RbSi (P-62m) by r2SCAN (remark: without LO-TO splitting) → highest Γ-point phonon frequency 618 cm-1
lanthanum vanadate (LaVO4) (I41/a) by CAM-B3LYP → average volume per atom 13.5 Å³ per atom [experiment: LaVO4 (P21/c): volume 13.90 Å³/atom (293 K, diffraction)]
ordered Ga0.5Al0.5Bi (R3m) by SevenNet-l3i5 (machine-learned potential) → ΔEf 0.05 eV atom⁻¹
MgZnHg4S5Se (Cm) by HSE06 → calculated band gap Eg 1.08 eV